{"compound": "FePtNi2", "space_group": "Pmma", "system": "+3% biaxial strain in the (100) plane", "method": "LAK", "net spin moment [μ_B/atom]": 1.34}
{"compound": "NiFBr", "space_group": "R3m", "method": "DFT (LDA)", "net spin moment [μ_B/atom]": 0.67}
{"compound": "Fe2Co21B6", "space_group": "Fm-3m", "method": "DFT-PBE", "net spin moment [μ_B/atom]": 1.01}
{"compound": "Ta3MnRu4C2", "space_group": "P4/mbm", "method": "DFT-PBE", "net spin moment [μ_B/atom]": 0.00}
{"compound": "Pb2FeNbO6", "space_group": "P4/mmm", "method": "revPBE", "remark": "not the ground state", "net spin moment [μ_B/atom]": 0.42}
{"compound": "Sr2MnO4", "space_group": "I4/mmm", "system": "-0.8% biaxial strain in the (001) plane", "method": "DFT-PBE", "net spin moment [μ_B/atom]": 0.00}
{"compound": "Co2Si", "space_group": "Pnma", "system": "spins ferromagnetic", "method": "DFT (LDA)", "net spin moment [μ_B/atom]": 0.23}
{"compound": "CuIn2Al3O8", "space_group": "Cm", "method": "DFT (LDA)", "net spin moment [μ_B/atom]": 0.00}
{"compound": "Mn3SnC", "space_group": "Pm-3m", "system": "+2.4% biaxial strain in the (111) plane, other dimensions held", "method": "DFT-PBEsol", "net spin moment [μ_B/atom]": 0.65, "expt.": "unstrained Mn3SnC (perovskite, Pm-3m): saturation moment per atom 0.42 μB (ferromagnetic, per Mn atom)"}
{"compound": "inverse Heusler Mn2CoAl", "space_group": "F-43m", "system": "+2.4% biaxial strain in the (001) plane", "method": "DFT-PBEsol", "remark": "doubtful", "net spin moment [μ_B/atom]": 0.50, "expt.": "unstrained Mn2CoAl (F-43m): saturation moment per atom 0.5 μB (polycrystal, 5 K, SQUID magnetometry)"}
{"compound": "La2CoO4", "space_group": "Cmce", "system": "started as Cmc21", "method": "TPSS", "net spin moment [μ_B/atom]": 0.18}
{"compound": "EuPbS2", "space_group": "R-3m", "system": "-4.5% biaxial strain in the (0001) plane, other dimensions held", "method": "DFT-r2SCAN", "net spin moment [μ_B/atom]": 1.75}
{"compound": "spinel-type Fe2AlO4", "system": "+3.6% shear strain between [001] and [110]", "method": "DFT-PBEsol", "net spin moment [μ_B/atom]": 1.29}
{"compound": "Fe6PtAu", "space_group": "P4/mmm", "method": "optB88-vdW", "net spin moment [μ_B/atom]": 1.98}
{"compound": "Mg2FeAs2O8", "space_group": "P2_1/c", "method": "DFT-r2SCAN", "net spin moment [μ_B/atom]": 0.31}
{"compound": "YMn2O4", "space_group": "I4_1/a", "method": "r2SCAN+rVV10", "remark": "not the ground state", "net spin moment [μ_B/atom]": 1.00}
{"compound": "BiCrMn6O12", "space_group": "Cm", "method": "DFT-r2SCAN", "net spin moment [μ_B/atom]": 1.35}
{"compound": "MnPSe3", "space_group": "R-3", "system": "+4.5% shear strain between [11-20] and [1-100]", "method": "rev-vdW-DF2", "net spin moment [μ_B/atom]": 0.00}
{"compound": "SrCaRu2O6", "space_group": "Imm2", "method": "vdW-DF-C09", "net spin moment [μ_B/atom]": 0.35}
{"compound": "Mn2FePd9", "space_group": "P4/mmm", "system": "on the lattice of Mn2FeNi9", "method": "DFT-PBEsol", "net spin moment [μ_B/atom]": 0.98}
{"compound": "Pb2Mn2PAs", "space_group": "P4mm", "system": "on the lattice of Na2Mn2PAs", "method": "DFT-PBE", "net spin moment [μ_B/atom]": 0.00}
{"compound": "Cr2Ti4O11", "space_group": "C2/m", "method": "PBE+U", "net spin moment [μ_B/atom]": 0.35}
{"compound": "EuCr4Al8", "space_group": "I4/mmm", "method": "PBE+U", "net spin moment [μ_B/atom]": 0.30}
{"compound": "KTiSSe", "space_group": "Pmm2", "method": "DFT-r2SCAN", "net spin moment [μ_B/atom]": 0.25}